First-principles data

With DFT-PBE, we obtain for BaSrTi2O6 (space group Pm) a theoretical VBM–CBM gap of 2.17 eV. Measurements on Ba0.5Sr0.5TiO3 (alloy, Pm-3m) find an optical gap of 3.05 eV (film, spin-coated at 5500 rpm on Si, annealed at 850 C, Tauc plot from reflectance).
With DFT-PBE, we obtain for orthorhombic Ca2MgPdZn (space group #44) a V/N of 24.5 Å³ per atom.
Calculations on trigonal ordered Cd0.5Zn0.5O (space group #156) (+1.5% biaxial strain in the (0001) plane) with DFT (LDA) (remark: doubtful: the gap is so narrow that the bands may be crossed or inverted) yield a theoretical minimum direct band gap of 0.024 eV.
With DFT-PBEsol, we obtain for wurtzite GaN (space group P63mc) a V/N of 11.4 Å³ per atom. Experimentally, it has a volume of 11.52 Å³/atom (diffraction).
Calculations on orthorhombic ScCoGe (space group #62) with DFT-PBE yield a lattice constant a of 6.503 Å, a b of 4.069 Å and a length of lattice vector c of 7.012 Å. In experiments on it, a = 6.482 Å (Guinier powder X-ray diffraction, on the paper's own axes).
With PET-MAD-S 1.6+D3(BJ) (machine-learned potential), we obtain for pyrite-type SiO2 (at 8 GPa) a V/N of 7.1 Å³ per atom. When SiO2 (P3121) at ambient pressure is measured, the volume is 12.62 Å³/atom (diffraction).
With CHGNet 0.3.0 (machine-learned potential), we obtain for trigonal Ba2CoCuO6 (space group #164) a V/N of 14.0 Å³ per atom.
With optB88-vdW, we obtain for 1T-TaSe2 (+2% biaxial strain in the (0001) plane) a V/N of 23.5 Å³ per atom. When unstrained TaSe2 (P63/mmc) is measured, the volume is 21.75 Å³/atom (diffraction).
Calculations on orthorhombic ZrS2 (space group #29) with DFT-PBEsol yield a V/N of 19.4 Å³ per atom.
Calculations on tetragonal V2N (space group #141) with SevenNet-l3i5 (machine-learned potential) yield an elastic stiffness c44 of 94.85 GPa.
Calculations on cubic NiSi2 (space group #225) (at 9 GPa) with DFT-PBEsol yield a V/N of 12.4 Å³ per atom. Experiment gives NiSi2 (Fm-3m) at ambient pressure a volume of 13.17 Å³/atom (diffraction).
With DFT-PBEsol, we obtain for tetragonal PdNi2 (space group #139) (remark: without LO-TO splitting) a maximum zone-center phonon frequency (no LO-TO splitting) of 260 cm⁻¹.